Compound & Space group & System & Theory & Remark & Result & experimental value \\
\hline
YHfP2 & - & (11-20) film, about 8 Å thick (on the ordered crystal's own axes), with Lu for the outermost Y & TASK & - & work function Φ 3.27 eV & - \\
YSc2N3 & Cmcm & (100) surface, 11.4 Å film & HSE & - & ionization energy 3.93 eV & - \\
antiferroelectric sodium cyanide & Pmmn, no. 59 & - & r²SCAN & - & a-axis lattice constant 3.604 angstrom; lattice parameter b 5.397 angstrom; cell length c 4.851 angstrom & a = 3.63 Å (neutron diffraction, on the paper's own axes) \\
rosiaite-type lead metaantimonate & - & - & MACE-MPA-0 (machine-learned potential) & - & formation energy -1.61 eV per atom & - \\
VHfTaC3 & I4mm & (110) surface, 6.6 Å film & r²SCAN+D3(BJ) & - & work function Φ 3.40 eV & - \\
LaScSe$_{2}$(11$\bar{2}$0) surface & R$\bar{3}$m, no. 166 & slab thickness = 11.9 Å & mTASK & - & theoretical electronic band gap 0.00 eV & - \\
Cu2HfSe3 & P21/m & sheet, 1 layer & rVV10 & - & formation energy -0.55 eV per atom & - \\
ordered Rb$_{0.8}$K$_{0.2}$F & Immm, no. 71 & point defect V$_\text{F}$[0] (site 1 of 3), periodic cell with 30 atoms & DD-RSH-CAM & doubtful: a hybrid seldom loses a moment, so this one has probably kept a false state from its start & theoretical maximum gap around the Fermi energy 8.719 eV; theoretical electronic gap between occupied and empty levels 0.000 eV; total spin moment per cell 0.000 Bohr magnetons; largest local spin magnetic moment μ$_{spin}$ 0.000 Bohr magnetons & - \\
K2TlCl3 & Immm & (001) surface, 20.0 Å film & GGA-PBEsol & - & electron affinity 1.23 eV & - \\
MoP$_{2}$ (molybdenum diphosphide) & Cmc2$_{1}$, no. 36 & point defect Cr$_\text{Mo}$, on 1 of 12 sublattice sites & GGA-PBEsol & - & average DOS within approximately ±0.4 eV of the Fermi level 0.188 states/eV per atom & - \\
L12 FePd$_{3}$ & - & point defect Sb$_\text{Fe}$, doped with 25% antimony & r²SCAN & - & a-axis lattice constant 3.902 angstrom; average nearest-neighbor distance at the 12-coordinate dopant site 2.795 angstrom; volume change per atom 3.242 % & - \\
TiAlBr$_{6}$ & R$\bar{3}$, no. 148 & - & GGA-PBEsol & - & average DOS within approximately ±0.4 eV of the Fermi level 0.442 states/eV per atom; spin polarization P close to the Fermi level 89.16 %; largest local spin magnetic moment μ$_{spin}$ 0.836 Bohr magnetons & - \\